crystal  space group  system  experiment  method  remark  result
Mn₂O₇Ta₂  Fd-3m  +1.6% biaxial strain in the (001) plane  -  HSE  not the ground state  magnetic moment 0.91 μB/atom
Ge₅Pb₃  Pm  -  -  PET-OMat-S (machine-learned potential)  -  bulk modulus 41 GPa
Se₂Te₂Zr₅  C2/m  +2% biaxial strain in the (100) plane  -  DFT-LDA  -  density of states within about 0.2 eV of the Fermi level 0.580 states/eV per atom; energy relative to the unstrained cell 6.342 meV/atom; mean in-plane stress, positive in tension 2.286 GPa
Co2Al5  C2/m  +0.8% biaxial strain in the (100) plane  -  PET-OMAD-S (machine-learned potential)  -  energy relative to the unstrained cell 1.252 meV/atom; mean in-plane stress, positive in tension 1.865 GPa
L21 Co₂GaZr  -  -  -  r²SCAN  -  magnetic moment 0.25 μB/atom
ordered In₀.₆₂₅Ga₀.₃₇₅Se₀.₆₂₅S₀.₃₇₅  Pm  +3% biaxial strain in the (001) plane, other dimensions held  -  PBE+D3(BJ)  -  energy relative to the unstrained cell 13.23 meV/atom; mean in-plane stress, positive in tension 2.581 GPa
Co₂Ge₆Ni  P-3m1  -  -  GGA-PBE  -  theoretical band gap 0.00 eV
Mg₂O₃Zn  P-3m1  -  -  revTPSS  -  hole mass (harmonic mean over directions) 1.039 m_e
Hg₆SeTe₅  P3m1  +3.6% shear strain between [1-100] and [0001]  -  GGA-PBEsol  -  mean distance to the nearest neighbour 2.779 Å; shortest distance from Hg to its first shell of neighbours 2.667 Å; longest distance from Hg to its first shell of neighbours 2.835 Å
ZrMnAuIn  P4mm  -  -  GGA-PBE  -  magnetic moment 0.73 μB/atom
LaNi₂P₂  I4/mmm  -1% uniaxial strain along [110]  unstrained LaNi2P2 (I4/mmm): volume = 15.47 Å³/atom (diffraction)  PET-MAD-S 1.6 (machine-learned potential)  doubtful: it relaxed to a cell whose proportions differ from the given one's by over 8%  volume 15.7 Å³/atom
In2GaN3  Cm  -0.5% biaxial strain in the (010) plane  -  PET-MAD-S 1.6 (machine-learned potential)  -  volume 14.0 Å³/atom
Hg₂Mg₅SeTe₆  Imm2  -  -  GGA-PBE  -  volume 33.9 Å³/atom
cubic perovskite AgO₃Ta  -  +4.5% biaxial strain in the (001) plane  -  GLLB-SC  -  electron effective mass 0.37 m_e
LaRh₃  R-3m  +2% uniaxial strain along [11-20]  unstrained LaRh3 (PuNi3 type, high-temperature form, R-3m): a = 5.326, c = 26.46 Å (X-ray diffraction)  GGA-PBEsol  -  lattice constant c 26.21 Å; density 10.50 g/cm³; mean distance to the nearest neighbour 2.718 Å; shortest distance from Rh to its first shell of neighbours 2.598 Å; longest distance from Rh to its first shell of neighbours 2.723 Å; mean transverse strain -0.734 %
AgCu3Au2Sn2  Amm2  -  -  MACE-MPA-0 (machine-learned potential)  -  formation energy 0.02 eV/atom